DFT results

At the MACE-MPA-0+D3(BJ) (machine-learned potential) level, ZnY$_6$SiN$_8$ (space group No. 6) (remark: without LO-TO splitting) shows a highest Γ-point phonon frequency of 777 cm^-1. According to GGA-PBE, ordered Hf$_{0.75}$Zr$_{0.25}$N (space group No. 12) (-3% biaxial strain in the (010) plane) has a lattice constant a of 10.36 Å, a lattice constant b of 3.289 Å, a lattice constant c of 5.412 Å, a density of 12.49 g/cm3, a ⟨d$_{NN}$⟩ of 2.200 Å and a d$_{min}$(N–first shell) of 2.189 Å. At the rev-vdW-DF2 level, InS (space group P63/mmc) (on the lattice of InSe) shows a VRH shear modulus G of 9.32 GPa, an isotropic Young's modulus in the Voigt–Reuss–Hill (VRH) scheme of 20.76 GPa, a c$_{11}$ of 50.77 GPa, a c$_{12}$ of 9.66 GPa and a c$_{13}$ of 0.44 GPa. At the GGA-PBE level, Sc$_2$GaAlO$_6$ (space group No. 8) shows a ΔH$_f$ of -2.88 eV per atom. At the HSE06+D3(BJ) level, a sheet of AsSbSTe2 (remark: doubtful: the k-points may have missed a band edge, or a crossing of bands) shows a calculated minimum direct band gap of 1.524 eV. According to WC, PtGe (space group No. 198) has a DOS within ~0.2 eV of E$_F$ of 0.310 states/eV per atom. According to optB88-vdW, AuMgPt4 (space group P-6) (remark: doubtful: it includes the strain energy of another functional's geometry) has a ΔH$_f$ of -0.29 eV per atom. At the PBE+D3(BJ) level, ordered Sn$_{0.25}$Ge$_{0.75}$ (space group No. 156) shows a calculated bandgap of 0.00 eV. At the GGA-PBE level, SmCo₁₂B₆ (space group #166) shows a ΔH$_f$ of -0.35 eV per atom. According to GGA-PBEsol, Ge$_3$C (space group No. 115) (remark: doubtful: two programs disagree under PBEsol) has a Poisson's ratio (Voigt–Reuss–Hill average) of 0.234. At the GGA-PBEsol level, CoNi2Cu2 (space group R3m) (-1.5% biaxial strain in the (0001) plane) shows a DOS within ~0.2 eV of E$_F$ of 0.924 states/eV per atom, a near-E$_F$ spin polarization of -51.06 %, a largest on-site spin moment of 1.601 μB, an E(ε) − E(0) of 6.736 meV atom⁻¹ and an average in-plane stress (tensile positive) of -7.061 GPa. At the r²SCAN level, beta-tridymite SiO$_2$ (space group No. 194) (-2.4% uniaxial strain along [11-20]) shows a lattice constant c of 8.580 Å, a density of 1.985 g/cm3, a ⟨d$_{NN}$⟩ of 1.597 Å, a d$_{min}$(O–first shell) of 1.595 Å, a longest O bond length in the first coordination shell of 1.602 Å and an average transverse strain of 0.781 %. Measurements on unstrained SiO2 (high tridymite, P63/mmc) find a density of 2.2 g/cm³ (high-temperature form). Measurements on unstrained SiO2 (α-tridymite, P63/mmc) find a = 5.01, c = 8.18 Å (hexagonal cell). According to LDA, CoNiIn$_2$ (space group No. 123) has a ΔH$_f$ of -0.01 eV per atom. According to GGA-PBE, Ta$_2$O$_5$ (space group No. 55) (+1.12% shear strain between [010] and [100]) has a calculated bandgap of 3.00 eV. In the lab, unstrained Ta2O5 (phase not stated) shows a band gap of 4.2 eV (300 K). At the r2SCAN+rVV10 level, MoW3S8 (space group Imm2) (-3% biaxial strain in the (010) plane, other dimensions held) (remark: doubtful) shows an electron effective mass m* of 0.48 m_0. According to GGA-PBE, Pd$_2$B (space group No. 140) has a cell volume per atom of 12.0 Å³/atom. Experimentally, Pd2B (Pnnm) has a volume of 12.47 Å³/atom (diffraction).